First-principles data

PBEsol+U predicts that Dy2VAsO8 (space group I-4m2) (1 + 1 superlattice) has a net magnetic moment μ of 0.8 Bohr magnetons per atom.
PBEsol gives Mn2Ir5Rh5 (space group Pmma) (2 + 2 superlattice) a net magnetic moment μ of 0.3 Bohr magnetons per atom.
HSE06 predicts that orthorhombic MnCrO4 (space group Cmcm, No. 63) (remark: not the ground state) has a net magnetic moment μ of 0.8 Bohr magnetons per atom. In experiments on Mn0.5Cr0.5O2 (alloy, orthorhombically distorted rutile, CaCl2 type, Pnnm), the saturation moment per atom is 0.107 μB.
MS-B86bl predicts that tetragonal FeZr2 (space group I4/mmm, No. 139) has a net magnetic moment μ of 0.3 Bohr magnetons per atom.
r²SCAN predicts that FeCoPt6 (space group Fm-3m) (1 + 1 superlattice) has a net magnetic moment μ of 0.9 Bohr magnetons per atom.
HSE06 predicts that monoclinic NiCoPt2Pd2 (space group P2_1/m, No. 11) (m/n superlattice, m = 2, n = 2) has a net magnetic moment μ of 0.8 Bohr magnetons per atom.
MVS predicts that Ce2AgAuGe2 (space group P3m1) (1 + 1 superlattice) (remark: doubtful: the cells may be in different spin or electronic states, so their differences needn't come from the stated change) has a net magnetic moment μ of 0.3 Bohr magnetons per atom.
TM predicts that tetragonal Ni2CoMn (space group P4/mmm, No. 123) has a net magnetic moment μ of 1.3 Bohr magnetons per atom.
r2SCAN+rVV10 predicts that a two-dimensional crystal of Ga2Mn2Se5 (bilayer, 0° twist, Se atop Ga) has a net magnetic moment μ of 1.1 Bohr magnetons per atom.
r²SCAN gives MnB (space group I41/amd) a net magnetic moment μ of 1.0 Bohr magnetons per atom. As measured, MnB (orthorhombic FeB-type, Pnma) has a saturation moment per atom of 0.915 μB (ceramic, 5 K, SQUID magnetic hysteresis).
PBEsol predicts that hexagonal GaAl2Mn (space group P6_3/mmc, No. 194) has a net magnetic moment μ of 0.3 Bohr magnetons per atom.
r²SCAN gives xenotime-type DyAsO4 a net magnetic moment μ of 0.8 Bohr magnetons per atom.
PBEsol predicts that Ti5Cr (space group P-62m) has a net magnetic moment μ of 0.3 Bohr magnetons per atom.
PBEsol predicts that Eu2Li2Te2HF (space group P-4m2) (1 + 1 superlattice) has a net magnetic moment μ of 1.8 Bohr magnetons per atom.
PBEsol predicts that tetragonal CrMn (space group P4/mmm, No. 123) (m/n superlattice, m = 3, n = 3) has a net magnetic moment μ of 0.4 Bohr magnetons per atom.
HSE06 gives trigonal MoCs2I6 (space group P-3m1, No. 164) a net magnetic moment μ of 0.2 Bohr magnetons per atom.
LDA predicts that hexagonal Rh3PuB2 (space group P6/mmm, No. 191) has a net magnetic moment μ of 0.9 Bohr magnetons per atom.
PBEsol predicts that tetragonal MnNdGe (space group P4/nmm, No. 129) (remark: not the ground state) has a net magnetic moment μ of 1.8 Bohr magnetons per atom.
PBEsol gives cubic FeCrSi2 (space group Fm-3m, No. 225) a net magnetic moment μ of 0.3 Bohr magnetons per atom.
PBEsol gives orthorhombic Co2MoCrTi4 (space group Pmma, No. 51) (m/n superlattice, m = 2, n = 2) a net magnetic moment μ of 0.1 Bohr magnetons per atom.
PBEsol predicts that GdCuSi (space group P63/mmc) has a net magnetic moment μ of 2.4 Bohr magnetons per atom. In the lab, GdCuSi (AlB2 type, P6/mmm) shows a saturation moment per atom of 2.3 μB.
PBEsol predicts that orthorhombic GaAlFe2Mn4 (space group Pmmm, No. 47) (m/n superlattice, m = 1, n = 1) has a net magnetic moment μ of 1.4 Bohr magnetons per atom.
PBEsol predicts that tetragonal GaAlPt2Co2Mn2 (space group P-4m2, No. 115) (m/n superlattice, m = 1, n = 1) has a net magnetic moment μ of 1.3 Bohr magnetons per atom.
SOGGA gives Ta2Cr3Co (space group R-3m) (remark: doubtful) a net magnetic moment μ of 0.2 Bohr magnetons per atom.
AM05 predicts that Mn2CoRhZn4 (space group P4/mmm) (2 + 2 superlattice) has a net magnetic moment μ of 1.0 Bohr magnetons per atom.
HSE06 predicts that tetragonal NiCoPd4 (space group P4/nmm, No. 129) has a net magnetic moment μ of 0.8 Bohr magnetons per atom.
PBEsol predicts that orthorhombic CuCoF4 (space group Cmmm, No. 65) (m/n superlattice, m = 1, n = 1) has a net magnetic moment μ of 0.7 Bohr magnetons per atom.
PBEsol gives cubic Co2Ta (space group Fd-3m, No. 227) a net magnetic moment μ of 0.2 Bohr magnetons per atom.
AM05 predicts that α-MnSe (remark: not the ground state) has a net magnetic moment μ of 2.3 Bohr magnetons per atom.
r²SCAN gives LuCrO4 (space group I41/amd) a net magnetic moment μ of 0.2 Bohr magnetons per atom.
r²SCAN gives rhombohedral RuCo3Ta2 (space group R-3m, No. 166) (remark: doubtful) a net magnetic moment μ of 0.8 Bohr magnetons per atom.
PBEsol predicts that KGdS2 (space group R-3m) has a net magnetic moment μ of 1.8 Bohr magnetons per atom.